orthorhombic silicon diselenide, +1.5% biaxial strain in the (001) plane by LDA (remark: doubtful: it relaxed to a cell whose proportions differ from the given one's by over 8%) => V/N 26.6 A^3/atom [observed: unstrained SiSe2 (Ibam): volume 28.28 Å³/atom (diffraction)]
Bi3SbSe6, 2D sheet by LAK (remark: doubtful: it includes the strain energy of another functional's geometry) => ΔE_f -0.25 eV/atom
Co3GeSi2 in Cmmm by PBEsol => ΔE_f -0.35 eV/atom
NiNa2Cl4 in I4_1/amd, no spin by PBEsol => V/N 20.6 A^3/atom